1. beta-GaAlO3, (100) face, 11.7 Å thick film: HSE06@PBE ionization energy 8.16 eV
2. rutile TiO2 in No. 136, (001) face, 5.9 Å thick film: HSEsol ionization energy 7.92 eV; vs measured: ionisation energy = 7.57 eV (single crystal, (001) face, UPS work function plus XPS valence-band edge)
3. SiO2, slab model of the (110) surface, ~12 Å thick: LDA ionization energy 8.27 eV
4. Sr2ZrTiO6 in I4/m, (100) surface, 11.2 Å film: LDA ionization energy 6.43 eV
5. CdSe in No. 194, (11-20) face, 8.1 Å thick film: PBEsol ionization energy 5.93 eV; vs measured: CdSe (P63mc): ionisation energy = 6.65 eV
6. Cd2PCl, slab model of the (11-20) surface, ≈9-Å-thick layer with the outermost P substituted by As, indices in the ordered crystal's lattice basis: r2SCAN+D3(BJ) ionization energy 5.38 eV
7. ordered Sb2Se0.5Te2.5 in No. 12, free-standing 2D crystal, 1L: PBEsol+D3 ionization energy 4.95 eV
8. Ga3AlAs4 in Cm, (010) surface, 6.1 Å film: PBE+D3(BJ) ionization energy 5.01 eV
9. wurtzite CdTe in P63mc, (10-10) surface, 8.1 Å film: HSE06@PBE ionization energy 5.77 eV; vs measured: CdTe (F-43m): ionisation energy = 5.9 eV (sum of gap and electron affinity)
10. wurtzite CuCl in No. 186, (11-20) face, 5.7 Å thick film: PBE ionization energy 5.57 eV
11. YSc2InN4 in No. 119, (100) face, 4.6 Å thick film: LDA ionization energy 3.67 eV
12. Sn2GeSe6, free-standing 2D crystal: HSEsol ionization energy 6.30 eV